First-principles data

cristobalite-type boron arsenate (I-4) by r2SCAN -> average volume per atom 11.4 Å3/atom [lab value: volume 11.26 Å³/atom (diffraction)]
Ba6Ga10Al2O23(O2) (C2) by r2SCAN -> density 4.94 g cm⁻³, ΔE vs. competing phases 29 meV/atom, cohesion energy 5.27 eV per atom
Pd6Ga2B (P2_1/c) by r2SCAN -> magnetization M 0.00 Bohr magnetons per atom
K13Ga19S32 (P1) by r²SCAN+rVV10 -> incompressibility 34 GPa
K3BiO3 (I-43m) by r²SCAN+rVV10 -> heat of formation -1.56 eV per atom
Hf2(CN2)N2 (Immm), point defect He(i) by r2SCAN (remark: in a cell of 14 atoms) -> Eb of one added He atom -0.06 eV, volume change on inserting one He atom 0.5 Å³
La11AgNb4O28 (P1) by HSE06 -> density 6.25 g cm⁻³
NaB5C (P4mm) by derived from HSE06, and from the study of doping limits (r²SCAN, against HSE06's band edges) -> Fermi energy range ΔEF between the two doping limits 2.32 eV
Li2CdGeSe2S2 (Pmn2_1) by HSE06+D3 -> magnetization M 0.00 Bohr magnetons per atom
GaAs3O9 (Cc) by HSE06 -> calculated min. direct gap 4.62 eV, calculated band gap in the presence of spin-orbit coupling 4.62 eV
GeNb7S16 (P-1) by r²SCAN+rVV10 -> incompressibility 45 GPa
Cu2MgIn2S5 (Cm) by the study of doping limits (r²SCAN, against HSE06's band edges) -> n-type doping limit below the conduction band minimum 0.16 eV, p-type doping limit relative to the valence band maximum 0.15 eV
Na2ZnB2O5 (C2/c) by r2SCAN -> magnetization M 0.00 Bohr magnetons per atom
Sn3O2F2 (Cmc21), light: sun, lifetime: 1, gap: HSE06, bands: semilocal by AMSET (on r²SCAN's bands) (remark: without piezoelectric scattering) -> μe in the photovoltaic cell 33.5 cm² V⁻¹ s⁻¹, hole drift mobility in the PV cell 8.3 cm² V⁻¹ s⁻¹
Mn5Ge4O18 (C2/m) by HSE06 -> calculated electronic band gap 2.78 eV
FeAl (P4/mmm), double counting: fixed, kelvin: 600 by r²SCAN+DMFT at 600 K with a fixed double counting -> percentage of magnetic-ion-derived states at the poorer edge of the DMFT gap Eg, reported as 0 if Eg is zero or set by a wide band 0.00 %